Substitutional indium on the aluminum site (In_Al) in MoRu₂Al in Fm3̄m (1 in 8) was studied in MACE-MPA-0 (machine-learned potential), where its substitution energy equals 1.78 eV.

The (100) surface of Be2Cd3S4Te in I-4m2 (7.7 Å film) was studied in PET-OMAD-S (machine-learned potential), where its γ_surf equals 0.32 J m-2.

Within r²SCAN, substitutional indium on the silver site (In_Ag) in AgCuAl₃ in P3m1 (1 in 6) (remark: doubtful) is found to have a substitution energy of 1.57 eV.

Within GGA-PBE, the SnCd₂Te₃(100) surface in I4/mmm (6.6 Å film) is found to have a γ_surf of 0.38 J m-2.

the GaAlO₃(0001) surface in R3̄ (4.4 Å film) was studied in GGA-PBEsol, where its γ_surf equals 1.21 J m-2.

Within LDA, L12 LaPb₃ is found to have a volume of 28.1 Å³/atom. When it is measured, the volume is 29.52 Å³/atom (diffraction).

Within LDA, Pt₃LiPd in P2/m (remark: doubtful: it includes the strain energy of another functional's geometry) is found to have an enthalpy of mixing ΔH_mix from the R3̄m end members Pt₃Pd₂ and Pt₃Li₂ of -65.05 meV atom⁻¹.

rhombohedral perovskite BiAlO₃ was studied in GGA-PBEsol, where its cell length a equals 5.362 angstrom, its lattice constant c equals 13.25 angstrom, its density ρ equals 8.575 g/cm^3, its mean nearest-neighbor separation equals 1.974 angstrom and its mean bond length at the Bi site for 6-fold coordination equals 2.407 angstrom. As measured, it has a = 5.375, c = 13.393 Å (trigonal) and a density of 8.201 g/cm³ (perovskite, from unit-cell volume).

the ordered Sn₀.₂₅Si₀.₇₅(100) surface in Pmn2₁ (8.1 Å film, hydrogen-capped) was studied in r²SCAN, where its ionization potential (IP) equals 4.83 eV.

The (001) surface of rutile SnO2 in P42/mnm (8.0 Å film) was studied in vdW-DF-cx, where its ionization potential (IP) equals 6.55 eV. In the lab, SnO2 (P42/mnm) shows an ionisation energy of 8.6 eV.

the zinc blende GaN(110) surface in F4̄3m (8.0 Å film) was studied in GGA-PBE, where its calculated band-gap energy equals 1.59 eV. Measurements on bulk GaN (zincblende, F-43m) find a band gap of 3.28 eV (0 K).

Within PBE0@PBE, CdZn₃S₂Se₂ in P3m1 is found to have a calculated band-gap energy of 2.37 eV.

Within PET-OMat-S (machine-learned potential), a neutral silicon vacancy defect (Vac_Si) in β-Si₃N₄ (28-atom cell, Si-rich) is found to have an E_f of 11.24 eV.

Within AM05, a neutral scandium vacancy defect (Vac_Sc) (site 2 of 2) in ordered Sc₀.₆Al₀.₄N in R3̄m (40-atom cell, from the pure elements) (remark: doubtful: it includes the strain energy of another functional's geometry) is found to have an E_f of 9.65 eV.

SnPtSSe₃ in P3m1 was studied in r2SCAN+rVV10, where its average DOS within approximately ±0.4 eV of the Fermi level equals 0.139 states/eV per atom.

Within AM05, a (110)-oriented film of NiZn (about 12 Å thick, with Ag for the outermost Zn) is found to have an electron work function of 4.67 eV.

The (110) surface of potarite (PdHg) in P4/mmm (6.3 Å film) was studied in LDA, where its mean nearest-neighbor separation equals 2.751 angstrom, its film thickness (nucleus to nucleus) equals 4.524 angstrom and its closest atom–atom distance equals 2.683 angstrom.

the ScCu₃In₂O₆(010) surface in C2/m (4.9 Å film) was studied in r2SCAN+D3(BJ)-ATM, where its conduction band minimum below the vacuum level equals 3.62 eV.

the TaSiC₂(101̄0) surface in P6₃mc (11.1 Å film) was studied in MACE-MPA-0 (machine-learned potential), where its γ_surf equals 1.41 J m-2.

Within LDA, the SiO₂(100) surface in Pna2₁ (10.2 Å film) (remark: doubtful: it includes the strain energy of another functional's geometry) is found to have a γ_surf of 2.27 J m-2. As measured, SiO2 (amorphous) has a mean surface energy of 0.26 J/m² (296 K, total surface energy, anhydrous, heat of solution).

Substitutional lead on the barium site (Pb_Ba) in cubic BaF₂ in Fm3̄m (1 in 8) was studied in r²SCAN, where its substitution energy equals 4.95 eV.

Within GGA-PBE, the ordered W₀.₅Mo₀.₅Si₂(100) surface in C2/m (8.1 Å film) is found to have an electron work function of 4.41 eV.

TiSnSe₄ in P3̄m1 was studied in LAK, where its average DOS within approximately ±0.4 eV of the Fermi level equals 0.147 states/eV per atom.

Within r²SCAN, SnC₃Si₈ in Cm (remark: doubtful: it includes the strain energy of another functional's geometry) is found to have an enthalpy of mixing ΔH_mix from the Cm end members SnSi₂ and CSi₂ of -46.41 meV atom⁻¹.